Simulation summary

Formula, Space group, Case, Theory, Computed band gap E_g [eV], observed
GeSc2S2Te2, -, "two-dimensional (2D) nanosheet, -1% biaxial strain in its plane", HSE06, 0.0, -
silica, Pna2_1, -, GW (G0W0 from PBE), 8.8, SiO2 (phase not stated): band gap = 9.0 eV (indirect)
Ga2TaScAs2, F222, -, PBE+SOC, 0.0, -
Si5CGe4, R3m, +1% biaxial strain in the (0001) plane, PBEsol, 0.0, -
MoHfSi2, Pmm2, -, PBEsol, 0.0, -
AuNa5O2S, P4/mmm, -, PBE0@PBE, 4.1, -
VTa3O10, Pm, +2% uniaxial strain along [100], HSE06, 3.0, -
hafnium silicate, P4/mmm, on the lattice of HfVO4, r²SCAN, 0.4, unstrained HfSiO4 (amorphous): band gap = 6.0 eV
HfSiC2, P3m1, -, HSE06@PBE, 1.3, -
cubic strontium titanate, Pm-3m, +2.4% uniaxial strain along [110], GW (G0W0 from LDA), 3.3, "unstrained SrTiO3 (perovskite, Pm-3m): band gap = 3.1 eV (indirect)"
potassium dichloroargentate, P-3m1, on the lattice of RbAgCl2, HSE06@PBE, 4.0, -
ZrAl2Pb, Pmm2, -, PBE, 0.0, -
YCs3Br6, Fm-3m, at 3 GPa, PBE0, 6.3, -
TaPb2ScO6, Amm2, -, PBEsol, 2.7, -
Hf3NbFe8, P3m1, -0.8% uniaxial strain along [0001], PBE, 0.0, -
Ti5NbN6, P-3m1, -, TPSS, 0.0, -
ZnCdTe2, P-4m2, +1.6% uniaxial strain along [001], PBEsol+D3(BJ), 1.1, -
Al2GaYN4, C2/m, "+1% uniaxial strain along [100], other dimensions held", PBEsol, 1.7, -
tetragonal lead titanate, P4mm, -, HSE06, 3.2, -
SnGeO4, Pmn21, -, PBE+D3, 0.7, -
tetragonal strontium disilicide, -, "+2.4% uniaxial strain along [001], other dimensions held", PBEsol, 0.0, unstrained SrSi2 (P4132): band gap = 0.04 eV (infrared optical conductivity)
Hf2AlAuO6, Pmm2, at 5 GPa, HSE06@PBE, 1.9, -
ScInAlN3, P3m1, -, LDA, 1.6, -
ZrHfAl4C5, R3m, +3% biaxial strain in the (0001) plane, optB88-vdW, 0.0, -